Calculated properties

- Cr5B3 (I4/mcm), +0.75% biaxial strain in the (001) plane: HISS average volume per atom 8.8 Å³/atom; vs experimental value: unstrained Cr5B3 (I4/mcm): volume = 9.18 Å³/atom (diffraction)
- At2 Ge1 (P63mc, #186), constrained to the SnAt2 lattice: r²SCAN+rVV10 mean distance to the closest neighbouring atom 3.145 Å, average nearest-neighbor distance at the 6-coordinate Ge site 3.145 Å
- ordered Ta0.2Nb0.8N (R-3m, #166): r2SCAN DOS within ~0.2 eV of EF 0.456 states/eV per atom
- B2 Cu2 S3 Se1 (C2, #5), C2-ordered, unlike-pair fraction 42%: PET-OMAD-S (machine-learned potential) average volume per atom 14.4 Å³/atom
- Al8 Cu3 Ir1 (Pm-3m, #221): PET-OMat-S (machine-learned potential) polycrystalline P-wave velocity 5.450 km/s, transverse wave speed cT in a polycrystalline solid 2.662 km/s, elastic Debye temperature θD 350.2 K
- Cu1 Ni1 Si1 Sr1 (P63mc, #186), +1.6% uniaxial strain parallel to [11-20]: HSE06 theoretical electronic band gap 0.00 eV
- ordered Mg0.8Hg0.2Te (R-3m, #166): PBEsol reflectance at 589 nm 38.27 %, refractive index at 589 nm 3.921, imaginary part of the refractive index at 589 nm 1.091, refractive index at 193 nm 1.189, imaginary part of the refractive index at 193 nm 2.511
- Cd8 Mg2 S1 Se1 Te8 (P1, #1), at p = 1.5 GPa: PBEsol average volume per atom 31.0 Å³/atom
- Ag1 Cu1 O3 Sb1 (Pc, #7), at p = 10 GPa: HSE06 (remark: doubtful) harmonic average of the effective mass of holes over crystal directions 2.525 mₑ
- Ni4 Pt1 (I4/mmm, #139): PBEsol+DMFT highest long-lived on-site d-electron moment in the paramagnetic (PM) phase 0.371 μ_B, max. instantaneous d moment 1.054 μ_B, effective mass enhancement 2.177
- Ge3 O1 Ti4 (Cmmm, #65): MGGAC theoretical electronic band gap 0.00 eV
- Ag5 Cl4 F1 (I4/mmm, #139): PET-MAD-S 1.6+D3(BJ) (machine-learned potential) (remark: without LO-TO splitting) maximum zone-center phonon frequency (no LO-TO splitting) 241 1/cm
- Cs4Rb4ZnHgBi4 (C2/m), at 0.5 GPa: r2SCAN (remark: doubtful) harmonic average of the effective mass of holes over crystal directions 1.190 mₑ
- C12H8O2S (C2/c, #15), at p = 1.5 GPa: HSE06+D3 theoretical minimum vertical band gap 3.672 eV
- Mg2LuWO6 (C2/m): PET-OMAD-S (machine-learned potential) Voigt–Reuss–Hill shear modulus 51.90 GPa, modulus of elasticity (Hill average) 137.4 GPa, Poisson's ratio (Hill) 0.324, polycrystalline P-wave velocity 5.323 km/s, transverse wave speed cT in a polycrystalline solid 2.718 km/s, elastic Debye temperature θD 397.1 K
- α-Ga4GeO8 (C2/m): r2SCAN a-axis length 12.25 Å, unit-cell edge length b 3.012 Å, lattice constant c 9.419 Å, density 5.602 g/cm^3, mean distance to the closest neighbouring atom 1.855 Å, lattice parameter β (conventional cell) 125.1 degrees; vs experimental value: a = 12.169, b = 3.005, c = 9.414 Å (diffraction, on the paper's own axes)
- SnS2 (R-3m): SevenNet-0+D3(BJ) (machine-learned potential) average volume per atom 22.6 Å³/atom
- Br6 K1 Sc2 (P-31m, #162): r2SCAN a-axis length 6.845 Å, lattice constant c 7.490 Å, density 3.324 g/cm^3, mean distance to the closest neighbouring atom 2.767 Å
- Ba2 C2 I1 (C2/c, #15): SevenNet-0 (machine-learned potential) (remark: doubtful: it relaxed to a cell whose proportions differ from the given one's by over 8%) average volume per atom 32.9 Å³/atom
- AgLi2LaBi2 (P-3m1): PET-OMAD-S (machine-learned potential) (remark: without LO-TO splitting) maximum zone-center phonon frequency (no LO-TO splitting) 306 1/cm
- O2 Si1 (P21/c, #14), under biaxial strain of -0.75% in the (100) plane: DD-RSH-CAM theoretical minimum vertical band gap 10.98 eV; vs experimental value: unstrained O2 Si1 (P42/mnm): optical gap = 8.75 eV (single crystal, 290 K, optical absorption threshold)
- C2 Ta1 V2 (Immm, #71): LDA DOS within ~0.2 eV of EF 0.492 states/eV per atom
- C4H6I2N2Zn (Cmcm): rVV10 average volume per atom 16.8 Å³/atom; vs experimental value: volume = 17.37 Å³/atom (220 K, diffraction)
- CaSnCl4 (C2/m), +2.4% biaxial strain in the (100) plane: RS-DDH theoretical electronic band gap 4.64 eV